DFT results

Compound	Space group	System	Theory	Remark	Result	experimental value
rhombohedral ordered Mg0.5Zn0.5O	R-3m	biaxially strained by -0.5% in the (0001) plane	LDA	-	min. optical phonon freq. at Γ (imag. as negative) 174.7 1/cm	-
orthorhombic BaZrSi2	Amm2	-	PBEsol	-	volume 24.9 Å3/atom	-
monoclinic Fe5Co2Ni3	P2/m	-	PET-OMat-S (machine-learned potential)	-	bulk modulus 156 GPa	-
orthorhombic NaCaAsO4	Pnma	biaxially strained by +4.5% in the (001) plane	PBE	doubtful	strain-induced change in total energy 19.80 meV atom⁻¹	-
kagome LuMn6Sn6	-	-	PBE	-	calculated bandgap energy 0.00 eV	-
triclinic SbNbO4	P-1	with the lattice vectors of AsNbO4	LDA	-	calculated Eg^dir 2.341 eV	unstrained SbNbO4 (Pna21): band gap = 3.1 eV (powder, diffuse reflectance)
wurtzite boron nitride	-	-	HSE06	-	calculated Eg^dir 9.998 eV	BN (hexagonal (h-BN), P63/mmc): smallest direct gap = 6.4 eV (film, 300 K, photocurrent spectroscopy)
hexagonal BaBPF10	P-62m	-	PBE	-	calculated Eg^dir 7.228 eV	-
trigonal SnSi4C3Ge2	P3m1	-	r²SCAN	-	heat of formation 0.09 eV/atom	-
hexagonal elemental mercury	P6/mmm	-	PET-OMAD-S (machine-learned potential)	doubtful: it relaxed to a cell whose proportions differ from the given one's by over 8%	volume 23.9 Å3/atom	Hg (P21/c): volume = 45.13 Å³/atom (diffraction)
orthorhombic ordered Ta0.5Nb0.5P	Imm2	-	PET-MAD-S 1.6 (machine-learned potential)	-	heat of formation -1.07 eV/atom	-
monoclinic GeTe2O6	P2_1/c	-	HSE06@PBE	-	calculated bandgap energy 5.46 eV	-
CoCu	Pm-3m	at 10 GPa	r2SCAN+rVV10	-	net spin moment 0.84 μ_B/atom	-
ecandrewsite (zinc metatitanate)	-	biaxially strained by +2.4% in the (11-20) plane	PBE	-	volume 11.0 Å3/atom	-
cubic CsCdCl3	Pm-3m	+2% biaxial strain in the (001) plane	mBJ	-	calculated Eg^dir 4.251 eV	unstrained CsCdCl3 (P63/mmc): optical gap = 4.75 eV (optical absorption)
trigonal AgIn	P3m1	-0.8% axial strain in the [0001] direction	SCAN	-	volume 20.7 Å3/atom	-
NdFeSi	P4/nmm	-4.5% biaxial strain in the (001) plane	PBE	doubtful	D(E) averaged from about 0.2 eV below to about 0.2 eV above EF 1.960 states/eV per atom; spin polarization near the Fermi level 61.19 %; maximum site-projected spin moment 3.043 μ_B; strain-induced change in total energy 44.98 meV atom⁻¹; mean in-plane stress (negative in compression) -7.132 GPa	-
trigonal MgCdZnS3	P3m1	-	PBE	-	min. optical phonon freq. at Γ (imag. as negative) 29.68 1/cm	-
orthorhombic HfSnSi2O8	Immm	-	PBE	-	electron band mass 0.35 m₀	-
cubic Mo2Co	Fm-3m	under 4 GPa pressure	PET-OMAD-S (machine-learned potential)	-	volume 15.0 Å3/atom	-
HfZrS2Se2	Pm	-	PBE+D3(BJ)	without LO-TO splitting	top zone-centre optical mode 306 1/cm	-
hexagonal CoZn	P-6m2	biaxially strained by +1.5% in the (0001) plane	r²SCAN	-	net spin moment 0.85 μ_B/atom	-
trigonal CoAl2	P-3m1	-	LDA	-	elastic constant C12 102.9 GPa; elastic constant C13 60.16 GPa; elastic constant C33 305.5 GPa; elastic constant C44 58.18 GPa; maximum site-projected spin moment 0.474 μ_B; isotropic Poisson ratio (VRH) 0.288	-
rhombohedral Zr4Ti2NbN7	R-3m	biaxially strained by +1% in the (0001) plane	PBE	-	(0001) out-of-plane strain -0.906 %	-
tetragonal HfNbSn2O8	P-4m2	-	LAK	doubtful	D(E) averaged from about 0.4 eV below to about 0.4 eV above EF 0.256 states/eV per atom	-
hexagonal MnRh3B2C2	P-6m2	+1.2% axial strain in the [0001] direction	LDA	-	mean lateral strain ε_lat -0.506 %	-
calcite-type cobalt(II) carbonate	-	-	PBEsol	-	maximum site-projected spin moment 2.442 μ_B	-
cubic potassium tantalum oxide	-	biaxially strained by -2.4% in the (001) plane	PBEsol	-	calculated Eg^dir 2.711 eV	unstrained KTaO3 (Pm-3m): smallest direct gap = 4.35 eV (single crystal, spectroscopic ellipsometry)
orthorhombic ordered Sn0.25Si0.75C	Amm2	+1.6% axial strain in the [100] direction	r²SCAN	-	volume 11.8 Å3/atom	-
tetragonal Sr2HfSnO6	P4/mbm	-	MS2	doubtful	reciprocal of the direction-averaged inverse hole effective mass 1.859 m₀	-
rhombohedral IrRhCo2	R-3m	-	SevenNet-0 (machine-learned potential)	-	bulk modulus 249 GPa	-
rhombohedral In7P3Sb4	R3m	-	PET-MAD-S 1.6+D3(BJ) (machine-learned potential)	-	bulk modulus 52 GPa	-